* La2Ti2O7 (space group C2/m), (110) surface, 5.8 Å film: r²SCAN computed smallest direct gap 4.174 eV; vs expt.: bulk La2Ti2O7 (monoclinic perovskite, P21): band gap = 3.8 eV
* CdZn3Se2Te2 (space group P3m1), (11-20) surface, 8.4 Å film: HSE computed smallest direct gap 2.543 eV
* MgCd2Zn2Se5 (space group R3m), (11-20) surface, 6.2 Å film: HSE03 computed smallest direct gap 2.521 eV
* hafnium tin platinum sulfide HfSnPtS6 (space group No. 149), two-dimensional structure, 4L: HISS (remark: doubtful: the cell may not be fully relaxed) computed smallest direct gap 2.816 eV
* potassium calcium tin sulfide K2CaSn2S4 (space group No. 12), (010)-oriented surface, film thickness 4.0 Å: HSE computed smallest direct gap 2.188 eV
* barium scandium gold telluride BaScAuTe3 (space group No. 11), (110)-oriented surface, film thickness 11.5 Å: HSE computed smallest direct gap 1.617 eV
* calcium tin selenide Ca2SnSe4 (space group No. 55), (010)-oriented surface, film thickness 17.5 Å: LDA computed smallest direct gap 0.589 eV
* CdZnSSe(100) surface (space group No. 31), film thickness 4.0 Å: HISS computed smallest direct gap 3.898 eV; vs expt.: Cd0.5Zn0.5S0.5Se0.5 (wurtzite, P63mc): band gap = 2.45 eV (film, 300 K, optical transmission)
* SnGe (space group P63/mmc), (10-10) surface, 11.2 Å film, hydrogen-capped: HSE computed smallest direct gap 0.958 eV
* calcium hexafluorotitanate, (001)-oriented film, with a thickness of about 8 Å: rev-vdW-DF2 computed smallest direct gap 4.805 eV
* CdHg2STe2 (space group Imm2), (100) surface, 4.5 Å film: r²SCAN computed smallest direct gap 1.180 eV
* MgLu2TiO6 (space group R-3): HSE computed smallest direct gap 5.172 eV
* MgBi2Te4 (space group R-3m): rev-vdW-DF2 computed smallest direct gap 0.696 eV
* Al4PAsSb2 (space group P3m1): GGA-PBEsol computed smallest direct gap 0.307 eV
* YScCSe(11-20) surface (space group No. 160), film thickness 7.1 Å: GW (G0W0 from r2SCAN) computed smallest direct gap 2.108 eV
* RbGeF2Cl(010) surface (space group No. 11), film thickness 18.0 Å: HSE computed smallest direct gap 4.660 eV
* cesium lead bromide Cs2PbBr4 (space group No. 12), (100)-oriented surface, film thickness 18.7 Å: HISS+SOC computed smallest direct gap 3.690 eV
* PbCdBr2I2 (space group No. 12), two-dimensional structure, 1L: r2SCAN+D3(BJ) computed smallest direct gap 3.436 eV
* scheelite-type ScVO4 (space group I41/a), (101) surface, 13.2 Å film: HISS computed smallest direct gap 5.001 eV; vs expt.: bulk ScVO4 (I41/amd): optical gap = 3.49 eV (77 K, lowest band of the luminescence excitation spectrum)
* Sr2SnS3 (space group C2/c), (001) surface, 15.9 Å film: HSEsol computed smallest direct gap 2.482 eV
* In2TeMoO8(010) surface (space group No. 65), film thickness 6.9 Å: HSE computed smallest direct gap 1.834 eV
* lead cadmium tin sulfide Pb2CdSn2S5 (space group No. 166): r²SCAN computed smallest direct gap 0.484 eV
* rubidium sodium rhodium fluoride Rb2NaRhF6 (space group No. 225): HISS computed smallest direct gap 5.862 eV
* potassium gold chloride KAuCl2 (space group No. 12), (100)-oriented surface, film thickness 16.3 Å: HISS+SOC computed smallest direct gap 5.587 eV